MnFeF5 (Ima2) was studied in r²SCAN+U, where its total magnetic moment per atom equals 0.0 μB per atom. La4O4Te3I4 (P2) was studied in DFT (r2SCAN), where its high-frequency dielectric constant equals 5.11. CuCl2 (P21/c) was studied in a test of r²SCAN's magnetic order (no splitting calculated), where its HSE06 mean altermagnetic band splitting equals 0.000 eV. Mn2AsCl (P-3m1) was studied in r²SCAN+U+rVV10, where its total magnetic moment per atom equals 0.0 μB per atom. ZnReF6 (R-3) was studied in DFT (r2SCAN), where its total magnetic moment per atom equals 0.0 μB per atom. NaB2CN (Pmc21) was studied in hybrid DFT (HSE06), where its calculated energy gap equals 1.3 eV. GdMoC2 (P63/mmc) was studied in DFT (r2SCAN), where its V/N equals 13 A^3/atom. BaCrO2 (P4/mmm) was studied in r²SCAN+U, where its V/N equals 16 A^3/atom. Ta4TeBr (P4mm) was studied in r²SCAN+rVV10, where its highest magnetic moment on any atom equals 0.36 μ_B, its saturation magnetization equals 0.00 T, its magnitude of the spin polarization at the Fermi level equals 0.0 % and its ferromagnetic stabilization energy relative to the lowest competing magnetic order equals -9 meV per magnetic atom. Within DFT (r2SCAN), Ni2O3(ClO4) (P-3) is found to have a calculated density of 3.21 g/cm³, an energy relative to competing phases of 115 meV atom⁻¹ and an E_coh per atom of 3.52 eV/atom. BaCaAl2O5 (P4/mmm) was studied in DFT-PBE, where its V/N equals 12 A^3/atom. Within r²SCAN+rVV10, UVC2 (Pnma) is found to have a total magnetic moment per atom of 0.0 μB per atom. Within hybrid DFT (HSE06), tetragonal PbTiO3 (P4mm) is found to have a total magnetic moment per atom of 0.0 μB per atom. Within DFT (r2SCAN), TiAg (P4/mmm) is found to have a formation energy from the elements of 0.0 eV/atom. In experiments on TiAg (P4/nmm), the formation enthalpy is -3.199 kJ/mol (powder, direct synthesis calorimetry). Within DFT (r2SCAN), K2HP3O9 (P1) is found to have a calculated density of 2.11 g/cm³, an energy relative to competing phases of 30 meV atom⁻¹ and an E_coh per atom of 4.88 eV/atom. Within r²SCAN+U, LiFeF3 (Cc) is found to have a total magnetic moment per atom of 0.0 μB per atom. Ag2Mg2TeO6 (C2/m) was studied in DD-r²SCANH with spin-orbit coupling, where its smallest vertical gap relative to the band gap Eg, both from DD-r2SCANH equals 0.22 eV. Within DFT (r2SCAN), Ti2CN (P4/mmm) is found to have a formation energy from the elements of -1.5 eV/atom. Within DFT (r2SCAN), Mn2FeZnC (P4/mmm) is found to have a calculated density of 6.76 g/cm³, an energy relative to competing phases of 38 meV atom⁻¹, an E_coh per atom of 4.09 eV/atom and an electronic DOS g(EF) of 0.36 per eV per atom. Within DFT (r2SCAN), BiSeI (P3m1) is found to have a total magnetic moment per atom of 0.0 μB per atom. Within DFT (r2SCAN), delafossite AgScO2 is found to have a V/N of 14 A^3/atom. Within r²SCAN+D4, PaXeF7 (P1) is found to have a calculated minimum direct band gap of 3.73 eV. Within DFT (r2SCAN), PTeO4F (Cc) is found to have a V/N of 15 A^3/atom. NaNbO3 (R3c) was studied in r²SCANh, where its total magnetic moment per atom equals 0.0 μB per atom.